Computed values

Q: What does r²SCAN give for orthorhombic CuBeGaSe3 (No. 20)?
A: The bulk elastic modulus is 73 GPa.

Task: estimate the r2SCAN+rVV10 result for HgSH (P21/c).
Answer: bulk elastic modulus 17 GPa

Q: What does r²SCAN give for HfTi4N4 (C2/m)?
A: The bulk elastic modulus is 233 GPa.

Q: What does r²SCAN give for monoclinic Au4Tl2Si (No. 12)?
A: The bulk elastic modulus is 65 GPa.

Q: What does r2SCAN+U give for tetragonal CrTiO4 (No. 141)?
A: The bulk elastic modulus is 273 GPa.

Q: What does r²SCAN give for trigonal Ag8Al (No. 162)?
A: The bulk elastic modulus is 106 GPa.

Q: What does r²SCAN give for Ti3VS6 (R-3)?
A: The bulk elastic modulus is 69 GPa.

Q: What does r2SCAN+rVV10 give for Hg3ZnSe4 (I-42m)?
A: The bulk elastic modulus is 55 GPa.

Task: estimate the r2SCAN+rVV10 result for B2 LiMg (No. 221).
Answer: bulk elastic modulus 27 GPa

Experimentally, Ca2Sb2O7 (Imma) has a bulk modulus of 154.6 GPa (295 K, high-pressure X-ray diffraction to 9.23 GPa).
Q: What does r²SCAN give for Ca2Sb2O7 (Imma)?
A: The bulk elastic modulus is 156 GPa.

Task: estimate the GGA-PBEsol result for tetragonal Y4AgHg3 (No. 139).
Answer: bulk elastic modulus 75 GPa

Task: estimate the r²SCAN result for γ-Sr2GeSe4.
Answer: bulk elastic modulus 31 GPa